Computed values

Q: What does r²SCAN give for an orthorhombic HfPdSi(001) slab (Pnma, orthorhombic) (15.0 Å film)?
A: The work function φ is 3.8 eV.

Q: What does PET-OMat-S (machine-learned potential) give for neutral Sb_i in half-Heusler IrMnSb (24-atom cell, from the pure elements)?
A: The formation energy is 0.7 eV.

Task: estimate the GGA-PBE result for a L12 In3Sc(111) slab (10.3 Å film) (remark: doubtful: it includes the strain energy of another functional's geometry).
Answer: surface formation energy 0.5 J/m^2

Task: estimate the GGA-PBEsol result for triclinic GaIn2P3 (P1, triclinic).
Answer: hole effective mass m_h* harmonically averaged over directions 0.144 mₑ

Task: estimate the GGA-PBEsol result for an orthorhombic AuCuSb(010) slab (Pmm2, orthorhombic) (10.5 Å film).
Answer: mean density of states in a window of roughly ±0.2 eV centred on E_F 0.379 states/eV per atom

Task: estimate the MS2 result for monoclinic AlSi3Ti4 (Pm, monoclinic) (remark: doubtful: it includes the strain energy of another functional's geometry).
Answer: enthalpy of formation -0.6 eV atom⁻¹

Task: estimate the PBE0@PBE result for the (110) surface of fluorite CdF2 (Fm-3m) (9.5 Å film).
Answer: theoretical direct band gap 5.994 eV
Measurements on bulk CdF2 (Fm-3m) find a smallest direct gap of 8.4 eV.

Q: What does GGA-PBEsol give for P_Se in B3 beryllium selenide (1 in 27)?
A: The substitution energy E_sub is 2.3 eV.

Task: estimate the GGA-PBEsol result for a slab cut parallel to the (001) plane of AgLi2Sn2 (about 10 Å thick (on the ordered crystal's own axes)).
Answer: a-axis length 4.551 Å, lattice parameter b 4.551 Å, average nearest-neighbor distance 2.725 Å and thickness between the outermost atoms 8.132 Å

Q: What does PW91 give for a tetragonal CoFe2Rh(110) slab (P4/mmm, tetragonal) (6.1 Å film) (remark: doubtful: it includes the strain energy of another functional's geometry)?
A: The surface formation energy is 2.3 J/m^2.

Q: What does GGA-PBEsol give for a (0001) slab of trigonal NiSi2 (nickel disilicide) (P-3m1, trigonal) (5.3 Å film)?
A: The surface formation energy is 1.9 J/m^2.

Task: estimate the GGA-PBEsol result for CuPt-ordered In0.5Ga0.5As (R3m, rhombohedral).
Answer: a-axis length 4.160 Å and lattice constant c 20.45 Å

Task: estimate the GGA-PBE result for a rhombohedral ordered Ga0.5Sc0.5N(11-20) slab (R3m, rhombohedral) (6.6 Å film).
Answer: ionization energy 4.2 eV

Task: estimate the r²SCAN result for orthorhombic HfGeO4 (hafnium germanate) (Cmmm, orthorhombic).
Answer: cell volume per atom 11 A^3/atom
Experimentally, HfGeO4 (I41/a) has a volume of 10.34 Å³/atom (diffraction).

Task: estimate the GGA-PBEsol result for neutral V_In in trigonal Cu2InO4Sc (P-3m1, trigonal) (32-atom cell).
Answer: net magnetic moment of the simulation cell (spin only) 3 Bohr magnetons and largest atomic spin magnetic moment 0.224 Bohr magnetons

Q: What does r²SCAN give for a hcp nickel(0001) slab (P63/mmc, hexagonal) (10.0 Å film) (remark: doubtful: it includes the strain energy of another functional's geometry)?
A: The surface formation energy is 2.0 J/m^2.
As measured, Ni (Fm-3m) has a mean surface energy of 1.94 J/m² (at melting point, in vacuum, zero creep).